{"formula": "zinc blende SnGe", "xc": "DFT (r2SCAN)", "density of states within about 0.4 eV of the Fermi energy [states/eV per atom]": 0.035}
{"formula": "HfZrCN(112̄0) surface", "sg": "R3m", "case": "9.7 Å slab", "xc": "DFT (PBE)", "density of states within about 0.2 eV of the Fermi energy [states/eV per atom]": 0.373}
{"formula": "LuN (lutetium mononitride)", "sg": "Fm3̄m", "experiment": "volume 13.53 Å³/atom (diffraction)", "xc": "DFT (PBE)", "cell volume per atom [Å3/atom]": 13.4}
{"formula": "AlNO₄(100) surface", "sg": "I4̄", "case": "9.2 Å slab", "xc": "r2SCAN+rVV10", "EA [eV]": 4.59}
{"formula": "Ru₂GeSi(100) surface", "sg": "P2₁", "case": "9.5 Å slab", "xc": "DFT (r2SCAN)", "work function φ [eV]": 4.62}
{"formula": "Se₂S", "sg": "C2", "xc": "PBE+D4", "remark": "doubtful", "directionally averaged hole effective mass (harmonic mean) [mₑ]": 0.303}
{"formula": "InS (indium monosulfide)", "sg": "Pnnm", "case": "Cd atom occupying an In lattice site (CdIn), 1/16 substitution", "xc": "DFT (PBEsol)", "substitution energy E_sub [eV]": 0.89}
{"formula": "TiIrO₄(010) surface", "sg": "Cmmm", "case": "9.7 Å slab", "xc": "MACE-MPA-0 (machine-learned potential)", "surface formation energy [J/m²]": 0.60}
{"formula": "Zr2TiSnN4Cl4", "sg": "Fmm2", "xc": "PBE+D3(BJ)", "bulk elastic modulus [GPa]": 40}
{"formula": "Cs2HF", "sg": "R-3m", "case": "(11-20) surface, 8.6 Å film", "xc": "DFT (PBEsol)", "calculated min. direct gap [eV]": 2.471}
{"formula": "In3GaAlP5", "sg": "R3m", "xc": "DFT (PBEsol)", "transverse acoustic velocity v_T in polycrystalline form [km/s]": 2.958, "Debye temperature (elastic) [K]": 343.7}
{"formula": "ReRu₃(0001) surface", "sg": "P6₃/mmc", "case": "4.3 Å slab", "xc": "optB88-vdW", "work function φ [eV]": 5.22}
{"formula": "RuNi(101̄0) surface", "sg": "R3̄m", "case": "6.0 Å slab", "xc": "DFT (PBE)", "density of states within about 0.2 eV of the Fermi energy [states/eV per atom]": 1.829}
{"formula": "β-quartz GeO2", "sg": "P6222", "xc": "DFT (PBEsol)", "remark": "doubtful", "directionally averaged hole effective mass (harmonic mean) [mₑ]": 3.479}
{"formula": "K₃BiS₄", "sg": "Cmc2₁", "xc": "PBE0", "calculated energy gap [eV]": 2.91}
{"formula": "Cu₂WP₂Cl₂", "case": "neutral Cl monovacancy (VCl) in a sheet, supercell of 28 atoms", "xc": "DFT (PBE)", "remark": "doubtful", "VBM depth below vacuum [eV]": 4.74}
{"formula": "Ge₂SiN₄(010) surface", "sg": "P2₁/m", "case": "4.5 Å slab", "xc": "DFT (PBE)", "EA [eV]": 5.46}
{"formula": "Zr₃Mo₃Bi₂", "sg": "R32", "case": "neutral C interstitial (Cᵢ), 32-atom simulation cell, with respect to the elemental phases", "xc": "PET-OMat-S (machine-learned potential)", "formation enthalpy [eV]": 0.32}
{"formula": "Ta₃CN₂(010) surface", "sg": "Cm", "case": "4.4 Å slab", "xc": "DFT (r2SCAN)", "work function φ [eV]": 4.28}
{"formula": "K2BrI", "sg": "P4/mmm", "case": "(110) surface, 5.9 Å film", "xc": "DFT (PBE)", "surface formation energy [J/m²]": 0.12}
{"formula": "In₂AsSb(112̄0) surface", "sg": "P3m1", "case": "4.4 Å slab", "xc": "DFT (PBEsol)", "EA [eV]": 3.66}
{"formula": "Li₈In₄AlGaAs₂", "sg": "C2/m", "xc": "PBE+D3(BJ)", "remark": "doubtful: it includes the strain energy of another functional's geometry", "ΔH_mix relative to Li₄In₂GaAs (R3̄m) and Li₄In₂AlAs (R3̄m) [meV per atom]": -0.024}
{"formula": "SnSSe", "case": "atomically thin sheet", "xc": "DFT (PBEsol)", "remark": "doubtful", "EA [eV]": 5.20}
{"formula": "ZrO₂ (zirconium dioxide)", "case": "(010)-cut slab, ~10 Å thick, outermost O replaced by S", "xc": "DFT (PBE)", "EA [eV]": 4.69}
{"formula": "Si₄GeC₃", "sg": "Cmm2", "case": "ε_biaxial = -3%, strain plane (110) in the ordered-cell basis", "xc": "DFT (PBE)", "lattice parameter a [Å]": 6.442, "lattice parameter b [Å]": 6.752, "lattice parameter c [Å]": 4.555}
{"formula": "stannite Cu₂HgSnSe₄", "sg": "I4̄2m", "case": "Mn atom occupying a Cu lattice site (MnCu), dopant: Mn, 25%", "xc": "r2SCAN+rVV10", "remark": "doubtful: the moment doesn't fit the electron count, so bands are partly filled on this k-mesh", "net spin magnetisation per cell [Bohr magnetons]": 4.43, "maximum local spin moment [Bohr magnetons]": 4.223}
{"formula": "delafossite silver indium oxide", "case": "Pb atom occupying an Ag lattice site (PbAg), 1/7 substitution", "xc": "DFT (PBEsol)", "substitution energy E_sub [eV]": -0.05}
{"formula": "Si₂SeS₃", "sg": "C2", "xc": "PBE+D3", "remark": "doubtful: it includes the strain energy of another functional's geometry", "ΔE_f [eV per atom]": -0.65}
{"formula": "MgTe (magnesium telluride)", "case": "(001)-cut slab, ~12 Å thick, outermost Te replaced by Se", "xc": "DFT (PBEsol)", "EA [eV]": 3.86}
{"formula": "KYS₂(112̄0) surface", "sg": "R3̄m", "case": "4.1 Å slab", "xc": "revPBE", "remark": "doubtful: it includes the strain energy of another functional's geometry", "surface formation energy [J/m²]": 0.40}
{"formula": "Y₂InN₃", "sg": "Immm", "case": "neutral Y monovacancy (VY), 30-atom simulation cell, with respect to the elemental phases", "xc": "DFT (PBE)", "formation enthalpy [eV]": 8.42}
{"formula": "NiAs-type nickel bismuthide", "case": "neutral Ni monovacancy (VNi), supercell of 32 atoms", "xc": "DFT (r2SCAN)", "mean outward displacement of first-shell atoms from the defect site [Å]": -0.012, "maximum atomic displacement in the host lattice [Å]": 0.038}